Computed values

Task: estimate the DFT-PBE result for CaCdAsBr (space group Pmm2) (at 1 GPa).
Answer: lattice constant a 4.675 Å, lattice constant b 5.019 Å, lattice constant c 5.875 Å, density 3.701 g/cm³, mean distance to the nearest neighbour 2.700 Å and shortest distance from Cd to its first shell of neighbours 2.559 Å

Task: estimate the DFT-r2SCAN result for Ag12Sn3Sb (space group Pmm2).
Answer: lattice constant a 4.800 Å, lattice constant b 6.069 Å, lattice constant c 10.43 Å, density 9.687 g/cm³, mean distance to the nearest neighbour 2.951 Å and shortest distance from Ag to its first shell of neighbours 2.937 Å

Task: estimate the DFT-PBE result for TlTaO4 (space group Cmc21) (-1.6% biaxial strain in the (001) plane).
Answer: lattice constant a 3.694 Å, lattice constant b 16.14 Å, lattice constant c 5.622 Å, density 8.901 g/cm³, mean distance to the nearest neighbour 2.029 Å and shortest distance from Tl to its first shell of neighbours 2.265 Å

Q: What does DFT-r2SCAN give for Hf4CN3 (space group C2/m) (started as C2/m (form 1))?
A: The lattice constant a is 10.17 Å, the lattice constant b is 4.534 Å, the lattice constant c is 9.095 Å, the density is 13.60 g/cm³, the mean distance to the nearest neighbour is 2.251 Å and the β of the conventional cell is 116.6 °.

Task: estimate the DFT-PBE result for cubic La5V2Ru3 (space group I2_13).
Answer: lattice constant a 9.996 Å

Task: estimate the DFT-r2SCAN result for monoclinic SnGeSi5C5 (space group Cm) (biaxially strained by -2% in the (001) plane).
Answer: lattice constant a 16.37 Å, lattice constant b 2.911 Å, lattice constant c 10.19 Å, density 3.328 g/cm³, mean distance to the nearest neighbour 1.846 Å and shortest distance from Si to its first shell of neighbours 1.730 Å

Task: estimate the DFT-PBEsol result for calcite-type VBO3.
Answer: lattice constant a 4.598 Å, lattice constant c 14.39 Å, density 4.150 g/cm³, mean distance to the nearest neighbour 1.509 Å, shortest distance from O to its first shell of neighbours 1.384 Å and longest distance from O to its first shell of neighbours 1.384 Å
In experiments on it, a = 4.573, c = 14.32 Å (diffraction).

Q: What does DFT-PBEsol give for monoclinic TiSi2O6 (space group C2) (uniaxial [010] strain of +1.6%)?
A: The lattice constant a is 9.390 Å, the lattice constant b is 5.045 Å, the lattice constant c is 5.700 Å, the density is 2.461 g/cm³, the mean distance to the nearest neighbour is 1.647 Å and the shortest distance from Ti to its first shell of neighbours is 1.803 Å.

Q: What does DFT-PBEsol give for triclinic SnGe2SiO8 (space group P-1)?
A: The lattice constant a is 4.474 Å, the lattice constant b is 5.302 Å, the lattice constant c is 5.303 Å, the density is 6.023 g/cm³, the mean distance to the nearest neighbour is 1.844 Å and the shortest distance from O to its first shell of neighbours is 1.786 Å.

Q: What does DFT-r2SCAN give for trigonal Hg2PCl (space group P3m1)?
A: The lattice constant a is 4.315 Å, the lattice constant c is 7.148 Å, the density is 6.736 g/cm³ and the mean distance to the nearest neighbour is 2.550 Å.

Task: estimate the PBE+D3(BJ) result for trigonal ordered In0.75Ga0.25Se (space group P3m1).
Answer: lattice constant a 3.955 Å, lattice constant c 16.55 Å, density 5.408 g/cm³ and mean distance to the nearest neighbour 2.612 Å

Task: estimate the DFT-r2SCAN result for hexagonal RbAu5 (space group P6/mmm).
Answer: lattice constant a 5.845 Å, lattice constant c 4.461 Å, density 13.47 g/cm³, mean distance to the nearest neighbour 2.893 Å, shortest distance from Au to its first shell of neighbours 2.797 Å and longest distance from Au to its first shell of neighbours 2.922 Å
In experiments on it, a = 5.762, c = 4.442 Å (diffraction).

Task: estimate the rev-vdW-DF2 result for WMoS2Te2 (space group P3m1) (+0.8% uniaxial strain along [1-100]).
Answer: lattice constant a 3.367 Å, lattice constant c 13.26 Å, density 7.679 g/cm³, mean distance to the nearest neighbour 2.532 Å, shortest distance from Mo to its first shell of neighbours 2.435 Å and longest distance from Mo to its first shell of neighbours 2.723 Å

Q: What does DFT-PBEsol give for La2FeAlO6 (space group R-3) (-4.5% uniaxial strain along [0001])?
A: The lattice constant a is 5.438 Å, the lattice constant c is 12.41 Å, the density is 7.157 g/cm³, the mean distance to the nearest neighbour is 2.002 Å, the shortest distance from O to its first shell of neighbours is 1.883 Å and the longest distance from O to its first shell of neighbours is 1.912 Å.

Task: estimate the DFT-PBE result for monoclinic In3GaAlSb5 (space group Cm) (uniaxial [100] strain of +0.5%).
Answer: lattice constant a 15.25 Å, lattice constant b 4.568 Å, lattice constant c 11.21 Å, density 5.140 g/cm³, mean distance to the nearest neighbour 2.752 Å and shortest distance from Ga to its first shell of neighbours 2.704 Å

Q: What does DFT-PBE give for orthorhombic PbTiO3 (space group Amm2) (biaxially strained by -2% in the (001) plane)?
A: The lattice constant a is 3.830 Å, the lattice constant b is 5.578 Å, the lattice constant c is 5.939 Å, the density is 7.934 g/cm³, the mean distance to the nearest neighbour is 1.981 Å and the shortest distance from Ti to its first shell of neighbours is 1.827 Å.
When unstrained PbTiO3 (P4mm) is measured, the density is 7.78 g/cm³ (ceramic).